DFT results

We ran r2SCAN meta-GGA on orthorhombic Ba₂YInSe₅ (space group Cmc2₁) and found that its V/N is 30 Å^3/atom. Experiment gives Ba2YInSe5 (Cmc21) a volume of 29.37 Å³/atom (153 K, diffraction).
When hexagonal InAl₃C₃ (space group P6̄m2) is calculated with PBE+D3 (remark: doubtful: it includes the strain energy of another functional's geometry), the enthalpy of formation is 0.3 eV/atom.
When the (110) surface of zinc-blende GaSb (space group F-43m) (8.6 Å film) is calculated with DFT (PBEsol), the ionization potential (IP) is 4.6 eV. Experiment gives the (110) surface of GaSb (F-43m) an ionisation energy of 4.91 eV ((110) face).
We ran r2SCAN meta-GGA on Sr4Al3GaGe4 (space group P-6m2) and found that its enthalpy of formation is -0.6 eV/atom.
We ran DFT (PBEsol) on the (112̄0) surface of rhombohedral In₅PAs₃Sb (space group R3m) (8.7-Å-thick slab) and found that its ionization potential (IP) is 4.9 eV.
When the (0 0 1) surface of tetragonal LaNiBN (space group P4/nmm) (7.5-Å-thick slab) is calculated with DFT (PBE), the work function φ is 2.1 eV.
When body-centered cubic titanium is calculated with DFT (PBE), the unit-cell parameter a is 3.252 angstrom, the ρ_calc is 4.622 g/cm^3, the mean nearest-neighbour distance is 2.816 angstrom and the avg. distance from Ti to its 8 NNs is 2.816 angstrom. Experimentally, it has a = 3.32 Å (β, bcc, above 880 C) and a density of 4.4 g/cm³ (β, bcc, high-temperature phase).
When hexagonal lead dibromide (space group P6₃mc) is calculated with DFT (PBEsol), the calculated electronic band gap is 2.4 eV. When PbBr2 (Pnma) is measured, the band gap is 4.1 eV (8 K, two-photon excitation spectroscopy).
We ran rigid-ion Morse (force field) on hexagonal germanium oxide (space group P6₄22) and found that its V/N is 17 Å^3/atom. Measurements on GeO2 (P42/mnm) find a volume of 9.21 Å³/atom (diffraction).
We ran WC on monoclinic chromium difluoride (space group P2₁/c) (biaxially strained by -1.2% in the (100) plane) and found that its largest local magnetic moment (spin contribution) is 3.017 μB. As measured, unstrained CrF2 (P21/c) has an ordered moment of 3.96 μB (for Cr, 4.2 K).
When monoclinic Sn₄Ge₁₀SiC (space group Pm) is calculated with r2SCAN meta-GGA, the average DOS within approximately ±0.4 eV of the Fermi level is 0.130 states/eV per atom.
When cubic spinel zinc gallium oxide is calculated with DFT (PBE), the unit-cell parameter a is 8.464 angstrom. As measured, ZnGa2O4 (Fd-3m) has a = 8.34 Å (H1_1 (spinel type), diffraction).
When chalcopyrite AGS is calculated with PET-MAD-S 1.6 (machine-learned potential), the V/N is 22 Å^3/atom. When it is measured, the volume is 21.15 Å³/atom (diffraction).
We ran DFT (PBEsol) on tetragonal tricopper silicide (space group I4/mmm) and found that its average DOS within approximately ±0.2 eV of the Fermi level is 0.239 states/eV per atom and its mean Fermi velocity ⟨v_F⟩ is 8.880 10⁵ m/s.
When a 2D slab of β-gallium(II) selenide (space group P6₃/mmc) (number of layers: 1) is calculated with PET-OMat-S (machine-learned potential) (remark: doubtful: it includes the strain energy of another functional's geometry), the enthalpy of formation is -0.6 eV/atom.
When a 2D slab of monoclinic BiSb₃Te₆ (space group Pm) (2 monolayers) is calculated with HSE06 hybrid DFT, the calculated direct gap E_g,dir is 0.677 eV. Measurements on bulk BiSb3Te6 (alloy, R-3m) find a band gap of 0.17 eV (FTIR absorption edge).
We ran DFT (PBE) on the (0 1 0) surface of monoclinic SnSi₃CGe₃ (space group Cm) (7.6-Å-thick slab) and found that its ionization potential (IP) is 4.5 eV.
We ran DFT (PBEsol) on monoclinic In₃Al₃P₄As₂ (space group Cm) and found that its calculated electronic band gap is 1.3 eV.
When As(S) in rhombohedral gallium monosulfide (space group R3̄m) (1-in-32 doping, with +2.4% equibiaxial strain parallel to (0001)) is calculated with PBE+D3(BJ), the unit-cell parameter a is 3.703 angstrom, the unit-cell parameter c is 22.55 angstrom, the mean distance between the dopant and its 3 nearest neighbours is 2.427 angstrom and the per-atom volume change ΔV/V_0 is -0.690 %.
When Al substituting for Be (site 1 of 2) in Be3ZnO4 (space group I-42m) (under +0.5% of biaxial strain in the (001) plane, 1 in 15) is calculated with DFT (PBEsol), the unit-cell parameter a is 4.046 angstrom, the unit-cell parameter c is 8.026 angstrom, the mean distance between the dopant and its 4 nearest neighbours is 1.778 angstrom and the per-atom volume change ΔV/V_0 is 2.785 %.
We ran DFT (PBEsol) on β-gallium(III) nitride and found that its unit-cell parameter a is 4.496 angstrom, its ρ_calc is 6.119 g/cm^3, its mean nearest-neighbour distance is 1.947 angstrom and its avg. distance from N to its 4 NNs is 1.947 angstrom. In experiments on it, a = 4.52 Å (cubic, 300 K) and the density is 6.095 g/cm³ (zincblende).
We ran DFT-LDA on the (1 0 0) surface of monoclinic Co₃Ni₂Si₁₀ (space group C2/m) (11.0-Å-thick slab) (remark: doubtful: it includes the strain energy of another functional's geometry) and found that its E_surf is 2.1 J/m^2.
When libethenite (HCu₂PO₅) is calculated with DFT-LDA (remark: doubtful: it includes the strain energy of another functional's geometry), the enthalpy of formation is -1.5 eV/atom. Experiment gives HCu2PO5 (Pnnm) a formation enthalpy of -1384 kJ/mol, or -1.594 eV/atom (powder, 298.15 K, acid-solution calorimetry in 5 N HCl).
We ran HSE06 hybrid DFT on monoclinic ZrMoO₅ (space group Pm) and found that its calculated electronic band gap is 1.9 eV.